Calculated properties

DFT-r2SCAN predicts that monoclinic Cs4AuHCl2 (#10) (under uniaxial strain of +1% in the [010] direction) has a volume of 42.6 Å³ per atom.
DFT-r2SCAN predicts that rhombohedral Hf2Cr3Pt (#166) has a lowest optical phonon at the zone centre (negative if imaginary) of 96.96 cm⁻¹.
MS2 predicts that cubic Cs2NaHgF6 (#225) (under 4 GPa pressure) has a volume of 16.9 Å³ per atom.
GAM gives Ga2GeS (I-42d) (remark: doubtful: the gap is so narrow that the bands may be inverted) an electron effective mass of 0.03 electron masses.
DFT-HSE06 predicts that La3ZnN (P4/mmm) (remark: doubtful: it includes the strain energy of another functional's geometry) has a formation energy of -0.68 eV per atom.
MS-B86bl gives orthorhombic Al2PAs (#31) (remark: doubtful) a hole mass (harmonic mean over directions) of 0.466 m_e.
DFT-HSE06 gives tetragonal TiNbMoAl (#99) ([001], [110] shear strain component = +3.6%) a theoretical band gap of 0.00 eV.
HSEsol gives Ca2Mg2Au4AlGa (C222) a theoretical band gap of 0.00 eV.
r²SCAN+D3(BJ) gives rhombohedral GaS (#166) ([11-20], [0001] shear strain component = +0.75%) (remark: without LO-TO splitting) a highest zone-center phonon of 367 cm⁻¹. Experimentally, GaS (3R rhombohedral R-3m) has a highest zone-centre phonon of 362 cm⁻¹ (film, Raman).
DFT-HSE06 gives hexagonal ZrAuPb (#187) (lattice fixed to that of ZrAuGa) a density of states within about 0.4 eV of the Fermi level of 0.380 states/eV per atom.
DFT-HSE06 predicts that BaCaSe6 (Amm2) (remark: doubtful: the cell and its end members may not have kept one structure) has an energy of mixing from BaSe3 and CaSe3 in the Cmcm structure of 22.93 meV/atom.
r²SCAN+rVV10 predicts that trigonal TiMnTe4 (#164) ([11-20], [0001] shear strain component = +2.25%) has a magnetic moment of 0.52 μB per atom.